DFT results

[SevenNet-l3i5 (machine-learned potential)] KCaCl3 in Cmcm, neutral Cu interstitial, 30-atom cell, from the pure elements: defect formation energy = 1.23 eV
[LDA] monoclinic Ca2Ag7Al3 in P2/m, neutral Ca-on-Ag antisite (site 2 of 5), simulation box of 24 atoms: density of states within about 0.4 eV of the Fermi energy = 0.400 states/eV per atom
[r²SCAN] rhombohedral Ta5Nb2Co6 in R-3m: lattice parameter a = 4.935 Å, lattice constant c = 26.01 Å, density ρ = 13.12 g/cm³, average nearest-neighbor distance = 2.540 Å, shortest nearest-neighbor distance = 2.414 Å
[vdW-DF2] tetragonal Zr2N2O in I4/mmm, (1 0 1) surface, 11.3 Å thick (remark: doubtful: it includes the strain energy of another functional's geometry): surface formation energy = 0.91 J/m2
[HISS] orthorhombic TaW3Mo4Ru4Pt4 in Immm: density of states within about 0.4 eV of the Fermi energy = 0.421 states/eV per atom, enthalpy of mixing ΔH_mix from the Pmmm end members WMoRuPt and TaMoRuPt = -4.170 meV/atom
[SevenNet-l3i5 (machine-learned potential)] hexagonal YbMgSn in P-62m, (10-10) surface, 6.5 Å thick: surface formation energy = 0.73 J/m2
[HSE06] La6IrTe2 in P31m, neutral La interstitial, 27-atom cell, from the pure elements (remark: doubtful: it includes the strain energy of another functional's geometry): defect formation energy = 2.59 eV
[PBEsol] HfTiC2 in Pmmn, (100) surface, 9.5 Å film: density of states within about 0.2 eV of the Fermi energy = 0.383 states/eV per atom
[GFN1-xTB (tight binding)] rhombohedral ordered Ge0.5Si5.5C in R3m, C-site P (site 1 of 2), on 1 of 6 sublattice sites: density of states within about 0.4 eV of the Fermi energy = 0.174 states/eV per atom
[HSEsol] tetragonal Zr3GeO8 in I-42m, Zr-site Sn (8-fold site), on 1 of 12 sublattice sites: calculated widest band gap in the vicinity of the Fermi level = 5.071 eV, calculated energy of the lowest unoccupied state relative to the highest occupied state = 5.071 eV
[r²SCAN] BaMg2AgIn in I4mm: lattice parameter a = 4.723 Å, lattice constant c = 12.73 Å
[PBEsol] orthorhombic Y2Ir3AuSi4 in C222, neutral vacancy on the Si sublattice (site 2 of 3), supercell size: 40 atoms, reference: pure elements: defect formation energy = 2.48 eV
[HSE06] CsH2N in P1, C substituting for N, 1 in 8: calculated widest band gap in the vicinity of the Fermi level = 2.979 eV, calculated energy of the lowest unoccupied state relative to the highest occupied state = 2.979 eV, total spin magnetic moment of the cell = 1 μB, max. atomic spin moment m_s = 0.206 μB
[BEEF-vdW] tetragonal barium zirconium oxide in I4/mcm, Zr-site Ir, on 1 of 6 sublattice sites (remark: doubtful: it includes the strain energy of another functional's geometry): substitution energy = 8.74 eV
[r²SCAN] hexagonal Sr2Mg6Sn3 in P-62m, (10-10) surface, 7.5 Å thick (remark: doubtful): density of states within about 0.2 eV of the Fermi energy = 0.310 states/eV per atom
[PET-OMAD-S+D3(BJ) (machine-learned potential)] orthorhombic ordered HgSe0.5Te0.5 in Pmn21: volume per atom = 29.8 Å^3/atom
[PBEsol] monoclinic K2BiSbS2Se2 in Cm: calculated VBM–CBM gap = 0.88 eV
[mBEEF] hexagonal Ta4ZnC2P in P-6m2, Zn-site In, on 1 of 4 sublattice sites (remark: doubtful: it includes the strain energy of another functional's geometry): substitution energy = -0.21 eV
[r²SCAN] Hf4ZrN4 in I4/m, neutral Hf-on-Zr antisite, 36-atom cell, from the pure elements: defect formation energy = 0.25 eV
[HISS] cubic AuInSn in F-43m, In-site Hg, on 1 of 8 sublattice sites (remark: doubtful): density of states within about 0.4 eV of the Fermi energy = 0.256 states/eV per atom
[mBEEF] wolframite-type nickel(II) molybdate in P2/c, Ni-site Ir, on 1 of 4 sublattice sites (remark: not the ground state; doubtful: it includes the strain energy of another functional's geometry): substitution energy = 2.91 eV
[HSE06] monoclinic ordered Mg0.25Hg0.25Zn0.5Se0.25S0.75 in Cm: ΔE_f = -0.91 eV/atom
[MACE-MPA-0 (machine-learned potential)] ScInN2 in Pmmm, neutral N vacancy (next to 6 In), 24-atom cell, from the pure elements: defect formation energy = 0.90 eV
[HSEsol] hexagonal LaHBr2 in P63/mmc, freestanding sheet, 3-layer-thick film: ionization potential (IP) = 7.77 eV
[HSE06] In5PAs2Sb2 in Imm2, (100) surface, 4.4 Å film: calculated VBM–CBM gap = 2.04 eV
[HSE06] tetragonal ordered La4As2.5P0.5 in I-4: density of states within about 0.4 eV of the Fermi energy = 0.746 states/eV per atom, G_Hill = 33.70 GPa, VRH-averaged elastic modulus E = 86.43 GPa, c11 = 127.4 GPa, c12 = 39.88 GPa, c13 = 34.40 GPa
[optB86b-vdW] orthorhombic Cr3Rh5 in Amm2: calculated VBM–CBM gap = 0.00 eV
[GAM] monoclinic lead metastannate in C2/c, neutral Pb-on-Sn antisite (site 1 of 2), simulation box of 40 atoms: calculated widest band gap in the vicinity of the Fermi level = 1.456 eV, calculated energy of the lowest unoccupied state relative to the highest occupied state = 1.456 eV; vs observed: undoped PbSnO3 (Fd-3m): band gap 2.8 eV (powder, UV-vis diffuse reflectance)
[HSE06] triclinic MgBi4O8 in P-1, neutral vacancy on the Bi sublattice (site 2 of 3), supercell size: 26 atoms, reference: pure elements (remark: doubtful: it includes the strain energy of another functional's geometry): defect formation energy = 6.32 eV
[r²SCAN+rVV10] CoGa2 in Cmcm, (001) surface, 17.2 Å film: work function = 4.36 eV
[PBEsol] tetragonal ScPd2In7 in I4/mmm: softest optical mode frequency at q = 0 (negative if unstable) = 54.00 cm^-1
[LDA] tetragonal TiCrCo2 in P4/mmm, neutral Co-on-Ti antisite, supercell size: 32 atoms, reference: pure elements (remark: doubtful: it includes the strain energy of another functional's geometry): defect formation energy = 2.15 eV